Computed values

Q: What does r2SCAN+rVV10 give for YGa2 (space group P6/mmm)?
A: The formation energy is -0.79 eV per atom.
In experiments on it, the formation enthalpy is -204 kJ/mol (give or take 0.024, by direct synthesis calorimetry).

Task: estimate the HSE06 result for tristrontium silicate (Sr$_3$SiO$_5$) (space group P4/ncc).
Answer: calculated VBM–CBM gap 5.49 eV

Task: estimate the r2SCAN+U result for monoclinic vanadium dioxide (space group P2$_1$/c).
Answer: volume per atom 9.8 Å³/atom
When it is measured, the volume is 9.79 Å³/atom (diffraction).

Task: estimate the r2SCAN result for the (10-11) facet of BaSrCaIn$_6$O$_{12}$ (space group P-6).
Answer: γ$_{surf}$ 1.34 J m-2

Q: What does the study of a defect in HSE06 (with r2SCAN's lattice and size correction) give for Hf$_{Cd}$ in CdGa$_4$P$_4$S (space group R3m)?
A: The donor ionisation energy E$_C$ − E$_D$ calculated with HSE06 is 0.15 eV.

Q: What does r2SCAN+rVV10 give for a neutral Te vacancy in FeAsTe (space group P21/c)?
A: The change in total supercell magnetisation on introducing a vacancy is 0.00 μB.

Task: estimate the PBEsol result for ZrRuSi (space group P-62m).
Answer: shear modulus of elasticity 109 GPa and E 278 GPa

Task: estimate the r2SCAN result for the (10-14) facet of Y$_2$SiTe (space group R-3m).
Answer: γ$_{surf}$ 0.68 J m-2

Q: What does r2SCAN give for the (20-21) facet of Sc-Au-Hg compound Sc$_3$Au$_2$Hg$_3$ (space group P-62m)?
A: The γ$_{surf}$ is 1.07 J m-2.

Q: What does r2SCAN give for the (11-20) facet of Zr-Ru-Al compound Zr$_2$RuAl$_3$ (space group P6$_3$/mmc)?
A: The work function Φ is 4.03 eV.

Task: estimate the r2SCAN+U, at the ground state's structure result for Y3GaO6 (space group Cmc21).
Answer: Ce(III) 5d level depth below E$_C$ (est.) 0.08 eV

Q: What does r2SCAN give for CaNiPd3O8 (space group R-3m)?
A: The maximum on-site magnetic moment is 1.67 μB, the saturation magnetization is 0.00 T and the energy of the lowest non-ferromagnetic order relative to the ferromagnetic state is -3 meV per magnetic atom.

Task: estimate the r2SCAN result for Ti4ON (space group I41md).
Answer: calculated VBM–CBM gap 0.00 eV

Q: What does HSE06 give for Ag$_2$BeGeSe$_4$ (space group I-4)?
A: The magnetization M is 0.00 Bohr magnetons per atom.

Task: estimate the r2SCAN result for Sr2AlGe3 (space group P3m1).
Answer: crystallographic density D$_x$ 4.54 g/cm^3, E$_{hull}$ (compound itself excluded from the hull) 51 meV atom⁻¹, cohesive energy per atom 3.67 eV per atom and density of states at the Fermi energy 0.31 per eV per atom

Task: estimate the r2SCAN result for the Ti-Nb-Mo compound TiNb$_4$Mo$_3$ (space group Pmmm).
Answer: crystallographic density D$_x$ 8.72 g/cm^3, E$_{hull}$ (compound itself excluded from the hull) 22 meV atom⁻¹, cohesive energy per atom 6.00 eV per atom and density of states at the Fermi energy 0.94 per eV per atom

Task: estimate the HSE06+D3 result for HfZrS6 (space group Pm).
Answer: magnetization M 0.00 Bohr magnetons per atom

Q: What does rev-vdW-DF2 give for SnAsTe$_3$ (space group R3m)?
A: The volume per atom is 29.7 Å³/atom.

Task: estimate the G0W0@r2SCAN result for Li2PbGeO4 (space group I-42m) (start: r²SCAN).
Answer: minimum direct band gap E$_g$ (G0W0 on r2SCAN) 5.04 eV and E$_g$,dir − E$_g$ (G0W0 on r2SCAN) 0.47 eV

Task: estimate the r2SCAN result for the (0001) facet of zirconium lead carbide (Zr$_5$Pb$_2$C$_3$) (space group R-3m).
Answer: γ$_{surf}$ 1.57 J m-2

Task: estimate the r2SCAN+rVV10 result for Li3Mg (space group Pmm2).
Answer: crystallographic density D$_x$ 0.91 g/cm^3, E$_{hull}$ (compound itself excluded from the hull) 5 meV atom⁻¹, cohesive energy per atom 1.69 eV per atom and density of states at the Fermi energy 0.37 per eV per atom

Q: What does RPBE give for the (10-10) facet of CaCu5-type GdCu$_5$ (remark: on the GdCu side of (10−10), O next to Gd, H to Cu and Gd)?
A: The E$_{ads}$(dissociated H$_2$O, adjacent fragments, RPBE) is -2.34 eV.

Task: estimate the r2SCAN result for CaSbF5 (space group Cc).
Answer: formation energy -3.18 eV per atom

Task: estimate the r2SCAN+rVV10 result for Mn$_5$GeSi$_2$ (space group Cmcm).
Answer: formation energy -0.34 eV per atom

Task: estimate the the study of a defect (r2SCAN+rVV10, against HSE06's band edges) result for interstitial Co in GaAlSb2 (space group P-4m2).
Answer: E$_f$(defect) at E$_F$ = (E$_V$ + E$_C$)/2 for the most favorable chemical potentials 2.68 eV and formation energy of the interstitial with the Fermi level at midgap, referenced to the pure element 2.09 eV

Task: estimate the G0W0 with spin-orbit coupling result for BaBS$_3$ (space group P1).
Answer: calculated VBM–CBM gap 3.34 eV

Q: What does r2SCAN give for the (01-12) facet of calcium iridium oxide (Ca$_3$IrO$_6$) (space group R-3) (remark: on (01−12), next to Ca and O)?
A: The energy barrier for H$_2$ dissociation from the molecularly adsorbed state (r²SCAN) is 0.20 eV, the r2SCAN dissociative adsorption energy of H$_2$ (adjacent fragments) is -0.48 eV and the r2SCAN transition-state energy for H$_2$ dissociation is -0.02 eV.

Task: estimate the r2SCAN+rVV10 result for lead indium sulfide (PbIn$_2$S$_4$) (space group Pnma).
Answer: bulk modulus 70 GPa

Q: What does HSE06 give for LaYO$_2$(O$_2$) (space group P2$_1$/m)?
A: The calculated VBM–CBM gap is 4.57 eV.

Q: What does r2SCAN give for titanium hydride (Ti$_8$H) (space group P-3m1)?
A: The volume per atom is 15.6 Å³/atom.

Q: What does r2SCAN+rVV10 give for potassium tin sulfide (K$_2$Sn$_2$S$_3$) (space group P2$_1$/c)?
A: The shear modulus of elasticity is 10 GPa and the E is 26 GPa.

Q: What does LDA give for Zr$_4$SiC$_3$ (space group P6$_3$/mmc)?
A: The shear modulus of elasticity is 139 GPa and the E is 339 GPa.